{"compound": "Se2 Te1 Zn3", "space_group": "Imm2", "method": "r2SCAN", "incompressibility [GPa]": 59}
{"compound": "Zn3Si2O7", "space_group": "P21", "method": "r2SCAN", "shear modulus G [GPa]": 37, "elastic modulus (E) [GPa]": 95}
{"compound": "Cu1 F4 N1 O1", "space_group": "I4cm", "method": "BSE on r2SCAN", "linear dichroism at the O 1s absorption edge [Mb]": 14.87, "BSE core-exciton binding energy of the first O K-edge peak [eV]": 4.9}
{"compound": "Ir2 Ni2 Pt1", "space_group": "I4/mmm", "method": "r2SCAN", "maximum on-site magnetic moment [Bohr magnetons]": 0.75, "μ0M [T]": 0.00, "unsigned degree of spin polarisation at EF [%]": 0.00, "energy of the lowest non-ferromagnetic order relative to the ferromagnetic state [meV per magnetic atom]": -13.3}
{"compound": "pyrite-type MnSe₂", "method": "r2SCAN", "volume per atom [Å³/atom]": 21.9, "lab value": "volume = 22.02 Å³/atom (diffraction)"}
{"compound": "SnGeSi4", "space_group": "R-3m", "method": "r2SCAN", "E_f [eV per atom]": 0.10}
{"compound": "Ba1 P1 Rb1", "space_group": "Pbcn", "system": "temperature: 300", "method": "Boltzmann equation in PET-MAD, on a structure that the potential relaxed and DFT didn't", "mean LTC at 300 K (phonon Boltzmann equation, machine-learned force field) [W/(m·K)]": 0.58, "lattice thermal conductivity along the most conductive direction at 300 K from the Boltzmann transport equation with a machine-learned potential [W/(m·K)]": 0.64, "MLIP-BTE phonon thermal conductivity at 300 K, minimised over all directions [W/(m·K)]": 0.48, "max/min LTC anisotropy at 300 K (MLIP-BTE)": 1.34, "average lattice thermal conductivity without isotope scattering at 300 K from the Boltzmann transport equation with a machine-learned interatomic potential [W/(m·K)]": 0.58, "average phonon linewidth-to-frequency ratio at 300 K from the Boltzmann transport equation with a machine-learned interatomic potential [%]": 4.72}
{"compound": "HgCdAs2P2", "space_group": "Pc", "method": "r2SCAN+rVV10", "ρ [g/cc]": 5.87, "energy above the convex hull of competing phases [meV/atom]": 49, "E_coh per atom [eV per atom]": 2.59}
{"compound": "InS", "space_group": "Pnnm", "method": "full matrix elements in PBEsol, on HSE06's bands", "hole mobility calculated with full matrix elements [cm² V⁻¹ s⁻¹]": 66}
{"compound": "Fe7 Ti6", "space_group": "I4/mmm", "method": "r2SCAN", "ρ [g/cc]": 6.79, "E_coh per atom [eV per atom]": 4.88, "Fermi-level density of states [per eV per atom]": 0.279}
{"compound": "B6 O12 Te1", "space_group": "R3̄", "method": "r2SCAN", "incompressibility [GPa]": 34}
{"compound": "Al1 Mo1 O3", "space_group": "C2/m", "system": "temperature: 300", "method": "Boltzmann equation in PET-OMat, on a structure that the potential relaxed and DFT didn't", "proportion of lattice thermal conductivity due to interband phonon tunnelling at 300 K (Boltzmann transport, machine-learned interatomic potential) [%]": 0.46, "4-phonon scattering normalised by total scattering for heat-transporting modes at 300 K (phonon Boltzmann equation, MLFF) [%]": 3.3, "Λ at κ_cum/κL = 0.5 (MLP-based phonon BTE, 300 K) [nm]": 104.4, "aa component of the lattice thermal conductivity tensor at 300 K (phonon Boltzmann equation, ML interatomic potential) [W/(m·K)]": 25.46, "BTE-calculated LTC along the b axis at 300 K using a machine-learning force field (MLFF) [W/(m·K)]": 51.00, "lattice thermal conductivity along the c axis at 300 K (BTE, MLIP) [W/(m·K)]": 32.83}